Computed values

r2SCAN+U run on SnVO(PO4) in P-1 finished: average volume per atom = 12.7 A^3/atom
DFT (r2SCAN) run on Ag2CdSnTe3S in Cm finished: average volume per atom = 31.3 A^3/atom
r2SCAN+rVV10 run on CdZnSeS in R3m finished: average volume per atom = 23.7 A^3/atom
DFT (r2SCAN) run on Zn3(BO3)2 in C2/c finished: average volume per atom = 11.1 A^3/atom; vs lab value: volume 11.16 Å³/atom (diffraction)
r2SCAN+rVV10 run on NaNbS6 in Cc finished: average volume per atom = 20.9 A^3/atom
DFT (r2SCAN) run on W7Cr in Im-3m finished: average volume per atom = 15.4 A^3/atom
DFT (r2SCAN) run on Ti4GaC2 in Cmcm finished: average volume per atom = 13.0 A^3/atom
DFT (r2SCAN) run on NbV2O6 in P1 finished: average volume per atom = 11.4 A^3/atom
DFT (r2SCAN) run on CrTi2O5 in C2/c finished: average volume per atom = 10.4 A^3/atom; vs lab value: volume 10.37 Å³/atom (diffraction)
r2SCAN+rVV10 run on Ti2PSe2 in R-3m finished: average volume per atom = 19.1 A^3/atom
hybrid DFT (HSE06) run on Sr2WO5 in P1 finished: average volume per atom = 16.6 A^3/atom
DFT-PBEsol run on Ti6AuIn in Pm-3 finished: average volume per atom = 16.6 A^3/atom
r2SCAN+rVV10 run on half-Heusler YNiBi finished: average volume per atom = 22.1 A^3/atom
DFT (r2SCAN) run on C15b Laves phase CaMgNi4 finished: average volume per atom = 14.0 A^3/atom
DFT (r2SCAN) run on Cs2V5O13 in I4mm finished: average volume per atom = 17.9 A^3/atom
DFT (r2SCAN) run on YRhGe in Pnma finished: average volume per atom = 18.7 A^3/atom
DFT (r2SCAN) run on CaGd4O7 in P-1 finished: average volume per atom = 14.9 A^3/atom
hybrid DFT (HSE06) run on ZnMn2Ti3(PO4)6 in R3 finished: average volume per atom = 12.3 A^3/atom
DFT (r2SCAN) run on CeCr2Si2C in P4/mmm, spin-restricted finished: average volume per atom = 13.8 A^3/atom; vs lab value: CeCr2Si2C (P4/mmm): volume 14.20 Å³/atom (diffraction)
DFT (r2SCAN) run on Ag3Au5 in Cmmm finished: average volume per atom = 17.4 A^3/atom
DFT (r2SCAN) run on Ag2GaBS4 in I-4 finished: average volume per atom = 18.8 A^3/atom
DFT (r2SCAN) run on Os3Rh in P-6m2 finished: average volume per atom = 14.0 A^3/atom
DFT (r2SCAN) run on LiTaO2 in P63/mmc finished: average volume per atom = 9.5 A^3/atom
DFT (r2SCAN) run on MnGa3 in P42/mnm finished: average volume per atom = 16.6 A^3/atom
DFT (r2SCAN) run on GaHf3N2 in P63/mmc finished: average volume per atom = 14.2 A^3/atom
DFT (r2SCAN) run on NiCuAl in Cmcm finished: average volume per atom = 11.7 A^3/atom
DFT (r2SCAN) run on Al2TeS2 in Cc finished: average volume per atom = 25.2 A^3/atom
DFT (r2SCAN) run on Rb3ZnH5 in I4/mcm finished: average volume per atom = 19.8 A^3/atom
r2SCAN+U run on beta-Sr2CrO4 in Pna21 finished: average volume per atom = 14.7 A^3/atom; vs lab value: volume 14.80 Å³/atom (diffraction)
DFT (r2SCAN) run on CaSc2O in R-3m finished: average volume per atom = 20.2 A^3/atom
DFT (r2SCAN) run on ilmenite-type CuVO3 in R-3 finished: average volume per atom = 9.9 A^3/atom
DFT (r2SCAN) run on V4GaC3 in P63/mmc finished: average volume per atom = 10.3 A^3/atom